Calculated properties

| Formula | Space group | Case | Theory | Remark | Result | measured |
|---|---|---|---|---|---|---|
| ordered Mg0.5Hg0.5S0.25Se0.75 | R3m, No. 160 | +1.5% uniaxial strain along [1-100], other dimensions held | GGA-PBEsol | - | energy relative to the unstrained structure 1.357 meV/atom; longitudinal stress in uniaxial tension (+) or compression (−) 1.121 GPa | - |
| Mg2LaNi9 | R-3m, No. 166 | - | GGA-PBEsol | doubtful | net spin moment 0.13 μ_B/atom | - |
| V2MoNi | P4/mmm, No. 123 | - | PET-OMat-S (machine-learned potential) | - | bulk elastic modulus 197 GPa | - |
| wurtzite gallium monoarsenide | P63mc, No. 186 | +3% biaxial strain in the (11-20) plane, other dimensions held | LDA | - | energy relative to the unstrained structure 20.90 meV/atom; mean in-plane normal stress in the tension-positive convention 4.604 GPa | - |
| RbAlSe2O8 | P-3m1, No. 164 | - | GGA-PBEsol | doubtful | orientationally averaged effective hole mass (harmonic average) 2.480 m0 | - |
| Tl3WO3F3 | R3, No. 146 | at 4 GPa | GGA-PBEsol | - | cell volume per atom 16.5 Å³ per atom | - |
| Mn3CoPtNi5 | Pm | - | BEEF-vdW | - | density of states within about 0.2 eV of the Fermi energy 0.981 states/eV per atom; electron spin polarization in an energy window around EF -9.64 %; maximum atom-resolved spin moment 3.323 μ_B | - |
| ferric antimonate (FeSbO4) | C2, No. 5 | - | GGA-PBEsol | - | cell volume per atom 21.6 Å³ per atom | - |
| MoRu3Ge4 | R3, No. 146 | - | LDA | - | density of states within about 0.2 eV of the Fermi energy 0.733 states/eV per atom | - |
| Cr6AgSe8 | R-3 | on the lattice of Mo6AgSe8 | r²SCAN | - | density of states within about 0.4 eV of the Fermi energy 0.484 states/eV per atom | - |
| ordered Hf0.5Ti0.5VGe | Cmmm, No. 65 | - | PET-OMAD-S (machine-learned potential) | - | ΔHf -0.63 eV per atom | - |
| L12 VPd3 | - | +1% biaxial strain in the (001) plane | MEAM (force field) | - | cell volume per atom 14.6 Å³ per atom | unstrained VPd3 (I4/mmm): volume 14.34 Å³/atom (diffraction) |
| PbHgSe2 | P4/mmm, No. 123 | - | BEEF-vdW | - | density of states within about 0.2 eV of the Fermi energy 0.346 states/eV per atom | - |
| HfCoNiSi3 | R3m, No. 160 | +0.5% biaxial strain in the (0001) plane | vdW-DF | - | density of states within about 0.2 eV of the Fermi energy 0.352 states/eV per atom | - |
| C15H26O3S | P1, No. 1 | - | GW (G0W0@HSE06) | - | calculated direct band gap 7.576 eV | - |
| PtAg3 | Pm-3m, No. 221 | - | r2SCAN+rVV10 | - | density of states within about 0.2 eV of the Fermi energy 0.259 states/eV per atom; average Fermi velocity 9.291 10⁵ m/s | - |
| Ge4Sb2S7 | R-3m, No. 166 | -3% uniaxial strain along [1-100], other dimensions held | HSE | - | calculated energy gap 0.38 eV | - |
| SnSi2O6 | C222, No. 21 | +2.4% biaxial strain in the (001) plane, other dimensions held | rev-vdW-DF2 | - | calculated direct band gap 3.217 eV | - |
| Pt3Cu4 | R3m, No. 160 | - | EAM (force field) | without LO-TO splitting | top zone-centre optical mode 258 cm^-1 | - |
| SiO2 | P6222 | - | GGA-PBEsol | - | static relative permittivity 4.6 | SiO2 (amorphous, fused silica): static permittivity 3.78 |
| Si6H14O5 | C2, No. 5 | at 3 GPa | rVV10 | doubtful | orientationally averaged effective hole mass (harmonic average) 2.004 m0 | - |
| Cd4Be3S6Se | R3m, No. 160 | - | r²SCAN | - | ΔHf -0.81 eV per atom | - |
| Cr2Al | I4/mcm, No. 140 | - | r²SCAN | - | ΔHf 0.47 eV per atom | Cr2Al (C11, I4/mmm): formation enthalpy -32.7 kJ/mol |
| Ta4AuC2As | P-6m2 | - | MS-PBEl | - | density of states within about 0.2 eV of the Fermi energy 0.343 states/eV per atom | - |
| tetragonal CHN | I4mm, No. 107 | at 1.5 GPa | rVV10 | - | cell volume per atom 11.1 Å³ per atom | - |
| PdS2Br6 | P-1, No. 2 | - | SevenNet-0+D3(BJ) (machine-learned potential) | without LO-TO splitting | top zone-centre optical mode 342 cm^-1 | - |
| SrPbBi4O8 | Cm, No. 8 | - | LDA | doubtful | orientationally averaged effective hole mass (harmonic average) 3.759 m0 | - |
| NpCuSbO | P4/nmm, No. 129 | - | LDA | - | density of states within about 0.2 eV of the Fermi energy 1.448 states/eV per atom; electron spin polarization in an energy window around EF 88.10 %; maximum atom-resolved spin moment 2.827 μ_B | - |
| HfFeRhAl | F-43m, No. 216 | - | r²SCAN | - | ΔHf -0.70 eV per atom | - |
| V4Cd5O12 | C2/c, No. 15 | on the lattice of V4Mn5O12 | r2SCAN+rVV10 | - | net spin moment 0.29 μ_B/atom | - |
| O1-nickel(IV) oxide | P-3m1, No. 164 | +3.38% shear strain between [11-20] and [1-100] | r2SCAN+rVV10 | doubtful | electron effective mass 0.76 m0 | - |
| MgBiSeS | R3m, No. 160 | - | mBEEF | - | calculated energy gap 0.00 eV | - |